Simulation summary

Within DFT (PBE), Mn₄P (space group Pm3̄m, No. 221) (remark: not the ground state) is found to have a heat of formation of 0.39 eV/atom. Within DFT (PBEsol), FeNiSbBr (space group P3m1, No. 156) is found to have a lattice parameter a of 3.860 angstrom, a lattice constant c of 5.370 angstrom, a mass density of 7.578 g/cc and an avg. NN distance rNN of 2.560 angstrom. GeIn₂S₂Te₂ (space group I4̄m2, No. 119) was studied in DFT-LDA (remark: doubtful: it includes the strain energy of another functional's geometry), where its heat of formation equals -0.24 eV/atom. L12 Mg3In (space group Pm-3m) was studied in PET-MAD-S 1.6 (machine-learned potential), where its lowest ω_opt(Γ) (< 0 if imaginary) equals 131.1 1/cm. Within DFT (PBEsol), λ-manganese(IV) oxide (spins ferromagnetic) is found to have a volume per atom of 10.7 Å³ per atom. When MnO2 (P42/mnm) is measured, the volume is 9.21 Å³/atom (diffraction). CdSnN2 (space group R3m) was studied in r2SCAN+rVV10, where its DOS near EF (about ±0.2 eV) equals 0.144 states/eV per atom. Within PET-OMat-S (machine-learned potential), Sc₇GaN₈ (space group R3̄m, No. 166) is found to have a B0 of 197 GPa. Within DFT-LDA, Ni₂Sn (space group P6₃/mmc, No. 194) (at 10 GPa) is found to have a DOS near EF (about ±0.2 eV) of 0.573 states/eV per atom. Within DFT (PBEsol), HfZr₄N₅ (space group I4/m, No. 87) is found to have a lattice parameter a of 7.185 angstrom, a lattice constant c of 4.537 angstrom, a mass density of 8.698 g/cc, an avg. NN distance rNN of 2.252 angstrom, a shortest N–X distance (X in the first shell) of 2.235 angstrom and a longest N–neighbour distance in the first coordination sphere of 2.298 angstrom. γ′-Ni₃Ga (on the lattice of Ni3Si) was studied in DFT-LDA, where its DOS near EF (about ±0.2 eV) equals 1.058 states/eV per atom, its average Fermi velocity equals 2.204 10⁵ m/s, its spin polarization around the Fermi energy equals -24.43 % and its maximum local spin moment equals 0.201 μ_B. beta-trisilicon tetranitride (space group P6₃/m, No. 176) (+1% uniaxial strain along [0001]) was studied in r2SCAN meta-GGA, where its volume per atom equals 10.5 Å³ per atom. Experimentally, unstrained Si3N4 (P63/m) has a volume of 10.40 Å³/atom (295 K, diffraction). Within DFT (PBE), Cd₂AsCl (space group R3̄m, No. 166) (remark: without LO-TO splitting) is found to have a highest Γ-point phonon frequency of 152 1/cm. SnGeSe₂ (space group Pmc2₁, No. 26) (-3% uniaxial strain along [100]) was studied in rVV10, where its calculated direct gap Eg,dir equals 1.030 eV. In₂PSb (space group P3m1, No. 156) (+1% uniaxial strain along [0001]) was studied in DFT-LDA, where its lowest ω_opt(Γ) (< 0 if imaginary) equals 36.34 1/cm. bismuth disulfide (BiS₂) (space group Pa3̄, No. 205) was studied in DFT-LDA (remark: doubtful: it includes the strain energy of another functional's geometry), where its relative energy vs. the C2/m polymorph equals 290.1 meV atom⁻¹. K₂InBiI₆ (space group Fm3̄m, No. 225) was studied in DFT (PBEsol), where its heat of formation equals -0.99 eV/atom. Within r2SCAN meta-GGA, C54 TiSi2 (space group Fddd) (at 4 GPa) is found to have a DOS near EF (about ±0.2 eV) of 0.333 states/eV per atom. Ge2Ga2Se5 (space group P-3m1) was studied in DFT-LDA (remark: doubtful: it includes the strain energy of another functional's geometry), where its heat of formation equals -0.34 eV/atom. Ta3Nb2C5 (space group R-3m) (-1% biaxial strain in the (0001) plane) was studied in DFT (PBEsol), where its strain perpendicular to the (0001) plane equals 0.726 %. Within WC, L12 Pd₃Fe (+1.2% biaxial strain in the (001) plane) is found to have a DOS near EF (about ±0.2 eV) of 0.822 states/eV per atom, an average Fermi velocity of 3.098 10⁵ m/s, a spin polarization around the Fermi energy of -45.47 % and a maximum local spin moment of 3.331 μ_B. In the lab, unstrained Pd3Fe (Cu3Au type, Pm-3m) shows an ordered moment of 2.7 μB (for Fe). Within DFT (PBE), Ni₆GaAl (space group P4/mmm, No. 123) (at 3 GPa) is found to have a DOS near EF (about ±0.2 eV) of 0.773 states/eV per atom, a spin polarization around the Fermi energy of -49.52 % and a maximum local spin moment of 0.267 μ_B. MoSiC₂ (space group P3m1, No. 156) (+3% uniaxial strain along [0001]) was studied in DFT-LDA (remark: without LO-TO splitting), where its highest Γ-point phonon frequency equals 794 1/cm. Within DFT-LDA, fluorite-type nickel disilicide (+3% biaxial strain in the (001) plane) is found to have a DOS near EF (about ±0.2 eV) of 0.287 states/eV per atom, an average Fermi velocity of 6.616 10⁵ m/s, an energy difference ΔE with respect to the unstrained lattice of 10.47 meV atom⁻¹ and a mean biaxial stress (tension positive) of 4.263 GPa. Within PET-OMAD-S+D3(BJ) (machine-learned potential), elemental sulfur (S) (space group P3₂21, No. 154) (-0.75% biaxial strain in the (0001) plane) is found to have a lowest ω_opt(Γ) (< 0 if imaginary) of 37.79 1/cm. Within DFT (PBE), a 2D slab of MoSTe (-1% uniaxial strain along a shortest lattice vector) (remark: doubtful) is found to have a hole eff. mass (directional harmonic avg.) of 6.756 m_0. NiNaF3 (space group Pm-3m) was studied in DFT (PBEsol) (remark: doubtful), where its B0 equals 96 GPa. MoIrSi (space group F4̄3m, No. 216) was studied in optB88-vdW (remark: without LO-TO splitting), where its highest Γ-point phonon frequency equals 274 1/cm. Within r2SCAN meta-GGA, RbLaV₂O₇ (space group P4/mmm, No. 123) is found to have a net magnetic moment μ of 0.00 μ_B/atom. GaAlSb₂ (space group R3m, No. 160) was studied in r2SCAN meta-GGA, where its B0 equals 55 GPa. Within EAM (force field), hcp elemental ruthenium (+1% biaxial strain in the (0001) plane) is found to have an energy difference ΔE with respect to the unstrained lattice of 2.701 meV atom⁻¹ and a mean biaxial stress (tension positive) of 1.732 GPa. Within PET-OMat-S (machine-learned potential), lithium iodide (LiI) (space group P6₃mc, No. 186) (-1.2% biaxial strain in the (0001) plane) is found to have an energy difference ΔE with respect to the unstrained lattice of 0.754 meV atom⁻¹ and a mean biaxial stress (tension positive) of -0.308 GPa. Within MACE-MPA-0 (machine-learned potential), a 2D slab of MoReS₄ (-0.5% uniaxial strain along a shortest lattice vector) is found to have a lowest ω_opt(Γ) (< 0 if imaginary) of 122.7 1/cm.